First-principles data

tetragonal Mg$_4$InBi (space group P4/mmm); r2SCAN meta-GGA (remark: metallic, and in good metals electrons carry most of the heat); bulk modulus divided by modulus of rigidity: 1.43; longitudinal sound velocity: 4.23 km s⁻¹; transverse acoustic velocity: 2.54 km s⁻¹; average speed of sound: 2.81 km s⁻¹; θ$_{Debye}$: 280 K; lower limit of lattice thermal conductivity: 0.58 W m-1 K-1
orthorhombic Mg$_8$RuAu$_2$ (space group Immm); r2SCAN meta-GGA (remark: metallic, and in good metals electrons carry most of the heat); bulk modulus divided by modulus of rigidity: 2.07; longitudinal sound velocity: 4.50 km s⁻¹; transverse acoustic velocity: 2.44 km s⁻¹; average speed of sound: 2.72 km s⁻¹; θ$_{Debye}$: 305 K; lower limit of lattice thermal conductivity: 0.74 W m-1 K-1
Sc4Pd2AgGa (space group R-3m); r2SCAN meta-GGA (remark: metallic, and in good metals electrons carry most of the heat); bulk modulus divided by modulus of rigidity: 2.76; longitudinal sound velocity: 4.92 km s⁻¹; transverse acoustic velocity: 2.43 km s⁻¹; average speed of sound: 2.73 km s⁻¹; θ$_{Debye}$: 307 K; lower limit of lattice thermal conductivity: 0.77 W m-1 K-1
gamma-TeO$_2$; r2SCAN meta-GGA; bulk modulus divided by modulus of rigidity: 0.95; longitudinal sound velocity: 3.45 km s⁻¹; transverse acoustic velocity: 2.28 km s⁻¹; average speed of sound: 2.50 km s⁻¹; θ$_{Debye}$: 296 K; lower limit of lattice thermal conductivity: 0.71 W m-1 K-1 [measured: TeO2 (P41212): transverse speed of sound 0.617 km/s (slow shear wave); TeO2 (P43212): mean speed of sound 1.907 km/s (single crystal, 303 K); TeO2 (tetragonal, P41212): longitudinal speed of sound 3.472 km/s (293 K, Hill average from single-crystal constants, ultrasonic pulse), Debye temperature 232 K (single crystal, from elastic constants extrapolated to 0 K, ultrasonic elastic constants)]
rhombohedral NiGeF$_6$ (space group R$\bar{3}$); r²SCAN+U; bulk modulus divided by modulus of rigidity: 1.00; longitudinal sound velocity: 4.65 km s⁻¹; transverse acoustic velocity: 3.04 km s⁻¹; average speed of sound: 3.33 km s⁻¹; θ$_{Debye}$: 439 K; lower limit of lattice thermal conductivity: 1.2 W m-1 K-1
tetragonal Y$_2$AgGe$_2$ (space group P4/mbm); r2SCAN meta-GGA (remark: metallic, and in good metals electrons carry most of the heat); bulk modulus divided by modulus of rigidity: 1.68; longitudinal sound velocity: 4.79 km s⁻¹; transverse acoustic velocity: 2.76 km s⁻¹; average speed of sound: 3.07 km s⁻¹; θ$_{Debye}$: 327 K; lower limit of lattice thermal conductivity: 0.74 W m-1 K-1
Sc4BiSbSe2 (space group P2/m); r2SCAN meta-GGA (remark: metallic, and in good metals electrons carry most of the heat); bulk modulus divided by modulus of rigidity: 1.63; longitudinal sound velocity: 4.77 km s⁻¹; transverse acoustic velocity: 2.77 km s⁻¹; average speed of sound: 3.07 km s⁻¹; θ$_{Debye}$: 321 K; lower limit of lattice thermal conductivity: 0.70 W m-1 K-1
monoclinic Cs$_4$ZnO$_3$ (space group P2$_1$/c); r²SCAN+rVV10; bulk modulus divided by modulus of rigidity: 2.82; longitudinal sound velocity: 2.83 km s⁻¹; transverse acoustic velocity: 1.39 km s⁻¹; average speed of sound: 1.56 km s⁻¹; θ$_{Debye}$: 158 K; lower limit of lattice thermal conductivity: 0.36 W m-1 K-1
tetragonal MnNi$_2$PtN (space group P4/mmm); r2SCAN meta-GGA (remark: metallic, and in good metals electrons carry most of the heat); bulk modulus divided by modulus of rigidity: 2.36; longitudinal sound velocity: 5.39 km s⁻¹; transverse acoustic velocity: 2.80 km s⁻¹; average speed of sound: 3.14 km s⁻¹; θ$_{Debye}$: 417 K; lower limit of lattice thermal conductivity: 1.2 W m-1 K-1
CrAlP (space group I4mm); r2SCAN meta-GGA; bulk modulus divided by modulus of rigidity: 1.12; longitudinal sound velocity: 8.59 km s⁻¹; transverse acoustic velocity: 5.49 km s⁻¹; average speed of sound: 6.03 km s⁻¹; θ$_{Debye}$: 781 K; lower limit of lattice thermal conductivity: 2.1 W m-1 K-1
tetragonal BaPr$_2$MnS$_5$ (space group I4/mcm); r2SCAN meta-GGA; bulk modulus divided by modulus of rigidity: 1.90; longitudinal sound velocity: 4.68 km s⁻¹; transverse acoustic velocity: 2.60 km s⁻¹; average speed of sound: 2.89 km s⁻¹; θ$_{Debye}$: 298 K; lower limit of lattice thermal conductivity: 0.65 W m-1 K-1
tetragonal SrMnPdGe$_2$ (space group I$\bar{4}$m2); r2SCAN meta-GGA (remark: metallic, and in good metals electrons carry most of the heat); bulk modulus divided by modulus of rigidity: 1.68; longitudinal sound velocity: 4.60 km s⁻¹; transverse acoustic velocity: 2.65 km s⁻¹; average speed of sound: 2.94 km s⁻¹; θ$_{Debye}$: 324 K; lower limit of lattice thermal conductivity: 0.75 W m-1 K-1
Ni7Rh3 (space group C2/m); r2SCAN meta-GGA (remark: metallic, and in good metals electrons carry most of the heat); bulk modulus divided by modulus of rigidity: 2.17; longitudinal sound velocity: 5.97 km s⁻¹; transverse acoustic velocity: 3.19 km s⁻¹; average speed of sound: 3.56 km s⁻¹; θ$_{Debye}$: 467 K; lower limit of lattice thermal conductivity: 1.3 W m-1 K-1
ZrNiIrIn (space group F-43m); r2SCAN meta-GGA; bulk modulus divided by modulus of rigidity: 3.18; longitudinal sound velocity: 4.70 km s⁻¹; transverse acoustic velocity: 2.21 km s⁻¹; average speed of sound: 2.49 km s⁻¹; θ$_{Debye}$: 291 K; lower limit of lattice thermal conductivity: 0.78 W m-1 K-1
BaInSn4 (space group Immm); r2SCAN meta-GGA (remark: metallic, and in good metals electrons carry most of the heat); bulk modulus divided by modulus of rigidity: 1.69; longitudinal sound velocity: 3.18 km s⁻¹; transverse acoustic velocity: 1.83 km s⁻¹; average speed of sound: 2.03 km s⁻¹; θ$_{Debye}$: 192 K; lower limit of lattice thermal conductivity: 0.38 W m-1 K-1
orthorhombic Sr$_2$NiPtIn$_4$ (space group Amm2); r2SCAN meta-GGA (remark: metallic, and in good metals electrons carry most of the heat); bulk modulus divided by modulus of rigidity: 1.86; longitudinal sound velocity: 3.53 km s⁻¹; transverse acoustic velocity: 1.97 km s⁻¹; average speed of sound: 2.20 km s⁻¹; θ$_{Debye}$: 227 K; lower limit of lattice thermal conductivity: 0.50 W m-1 K-1